crystal, symmetry, system, functional, result, experiment
orthorhombic Ga3SiCN3, "Pmn21, #31", -, r2SCAN+rVV10, "m*_DOS,e 0.27 m0; hole DOS mass 1.75 m0; smallest splitting between the lowest and next conduction bands near the conduction band minimum 1.59 eV; smallest principal value of the conduction-band effective mass tensor 0.27 m0; electron effective mass in the heaviest direction 0.30 m0; energy separation between the CBM and the opposite-spin conduction band edge 0.00 eV", -
tetragonal Hg2CdZnS4, "I-42m, #121", N_i, the study of a defect in DD-RSH-CAM (in r2SCAN's lattice), donor level below the CBM (DD-RSH-CAM) 0.19 eV, -
CaY2S4, Pnma, -, HSE, theoretical band-gap energy 2.72 eV, -
Ca2V2O7, P-1, -, HSE, formation energy per atom -2.86 eV/atom, "formation enthalpy = -3083 kJ/mol, or -2.905 eV/atom (298 K, Kubaschewski's thermochemical tables)"
monoclinic Bi2(SeO3)2(SeO4), "C2/c, #15", Ge_Bi, "r2SCAN, against HSE06's band edges", donor level below the CBM 2.48 eV; EA − EV 2.52 eV; ionisation energy of the defect's deepest level with respect to the closer band edge 2.48 eV; defect emission peak energy 1.18 eV; classical capture barrier height in the configuration coordinate diagram 0.20 eV, -
Mg4TiN4, P-1, -, HSE, theoretical minimum direct band gap 2.90 eV, -
monoclinic MgP2O6, "C2/c, #15", -, r2SCAN+rVV10, magnetization M 0.00 μB/atom, -
tetragonal YZrSn, "I4/mmm, #139", -, r2SCAN+rVV10, bulk elastic modulus 79 GPa, -